At the r2SCAN level, a film, in (010) orientation, of indium monobismuthide (roughly 8 angstroms thick, using the ordered phase's crystallographic axes, outermost indium atoms replaced by aluminum) shows a work function of 4.19 eV.

According to LDA, the (100) surface of TiCoSn (Pnma) (12.4 Å film) has a density of states within about 0.2 eV of the Fermi level of 0.660 states/eV per atom.

At the LDA level, manganese gallium oxide(110) surface (C2/m) (5.7 Å thick film) (remark: not the ground state) shows a net moment of 0.71 μB per atom.

According to HSE06, ordered BaIn3.5Al0.5 (P-4m2) has a density of states within about 0.4 eV of the Fermi level of 0.240 states/eV per atom.

At the r2SCAN level, the (100) surface of D022 VPd3 (I4/mmm) (7.6 Å film) (remark: not the ground state) shows a net moment of 0.46 μB per atom.

At the PBEsol level, a neutral cobalt vacancy (site 1 of 2) in Co4SrO8 (R-3m) (26-site supercell, all Δμ = 0 relative to the elemental phases) shows a defect formation energy of 5.21 eV.

According to r2SCAN, Ti substituting for Zr in Zr2V3Mn (R-3m) (1 in 8) has a density of states within about 0.4 eV of the Fermi level of 1.034 states/eV per atom.

According to PET-OMat-S (machine-learned potential), Cd5ZnNiMn (Amm2) (remark: doubtful: the cell and its end members may not have kept one structure) has an energy of mixing from MnNiZn6 and MnNiCd6 in the P4/mmm structure of 16.86 meV/atom.

At the r2SCAN level, InCu5(10-10) surface (P-62m) (11.9 Å thick film) (remark: doubtful) shows a density of states within about 0.2 eV of the Fermi level of 0.409 states/eV per atom.

According to HSE06, the (110) surface of BaTiO3 (C2/c) (15.1 Å film) has an electron affinity of 1.25 eV. In experiments on BaTiO3 (P4mm), the electron affinity is 3.82 eV.

At the EAM (force field) level, PdCo5Fe (R3m) (remark: without LO-TO splitting) shows a top optical phonon of 302 cm⁻¹.

According to PBEsol, Pb2AcNaS4(100) surface (I4/mmm) (14.8 Å thick film) has a computed band gap of 1.00 eV.

According to BEEF-vdW, MoTa3Si2 (Fmm2) has a density of states within about 0.4 eV of the Fermi level of 0.695 states/eV per atom.

According to r2SCAN, Na substituting for Cd (site 2 of 3) in ScCd3InO6 (R3m) (1 in 12) has a substitution energy of 0.98 eV.

According to rVV10, a germanium-on-antimony substitution in SbSeCl (R-3m) (site fraction 1/8) has a substitution energy of 0.53 eV.

At the r2SCAN+rVV10 level, the (110) surface of InGaBi2 (I-42d) (6.9 Å film) (remark: doubtful: it includes the strain energy of another functional's geometry) shows a surface energy of 0.48 J/m².

At the LDA level, an iodine-on-tellurium substitution in V2Te (P4/nmm) (site fraction 1/8) (remark: doubtful: it includes the strain energy of another functional's geometry) shows a substitution energy of 0.28 eV.

According to PBEsol, Ru2Ti3(110) surface (P4/mmm) (6.5 Å thick film) has a work function of 4.51 eV.

At the r2SCAN level, CuNaRbAs (Ama2) shows a computed band gap of 1.06 eV.

At the PBEsol level, Mn2CrC (Cmcm) shows a bulk modulus of 326 GPa.

At the r2SCAN+rVV10 level, a neutral lead vacancy (3-fold site) in ZnPbS2 (P3m1) (supercell of 32 atoms) shows a net spin moment of the cell of 1.913 μB and a largest spin moment on one atom of 0.457 μB.

According to N12-SX, RaLi2GeSe4(100) surface (I-42m) (3.5 Å thick film) has an ionization potential of 5.93 eV.

According to HSE06, WHfO4 (C2/m) has a computed band gap of 0.53 eV.

At the r2SCAN level, ordered GaP0.2As0.8(100) surface (Imm2) (6.0 Å thick film) shows a mean distance to the nearest neighbour of 2.403 Å, a distance between the film's outermost nuclei of 4.495 Å and a shortest distance between two atoms of 2.323 Å.

At the HSE06 level, dicalcium cuprate(100) surface (Immm) (4.8 Å thick film) shows a computed band gap of 0.00 eV. In experiments on bulk Ca2CuO3 (Immm), the band gap is 1.7 eV (electron spectroscopy).

According to r2SCAN, ZnLaCa (I4mm) has a density of states within about 0.2 eV of the Fermi level of 0.844 states/eV per atom and a mean Fermi velocity of 2.889 10⁵ m/s.

According to HSE06, CdHfO3 (R-3) has a computed band gap of 4.58 eV.

At the HSE12s level, the (100) surface of Pd5Zn2Si (Pbam) (10.7 Å film) shows a computed band gap of 0.00 eV.

At the r2SCAN level, neutral antisite nickel on the zirconium sublattice in Ni4Zr3Si2 (P31m) (supercell of 27 atoms) shows a density of states within about 0.4 eV of the Fermi level of 0.732 states/eV per atom.

According to r2SCAN, a silver-on-aluminum substitution in AlNb2C MAX phase (P6_3/mmc) (Ag doping level: 12.5%) has a density of states within about 0.4 eV of the Fermi level of 0.393 states/eV per atom.

At the PET-OMat-S (machine-learned potential) level, Cu substituting for Ag in MgY2Ag (Fm-3m) (1 in 8) shows a substitution energy of 0.40 eV.

At the HSE06 level, a magnesium-on-indium substitution (next to 2 Ga and 10 In) in GaIn6 (C2/m) (site fraction 1/24) shows a density of states within about 0.4 eV of the Fermi level of 0.354 states/eV per atom.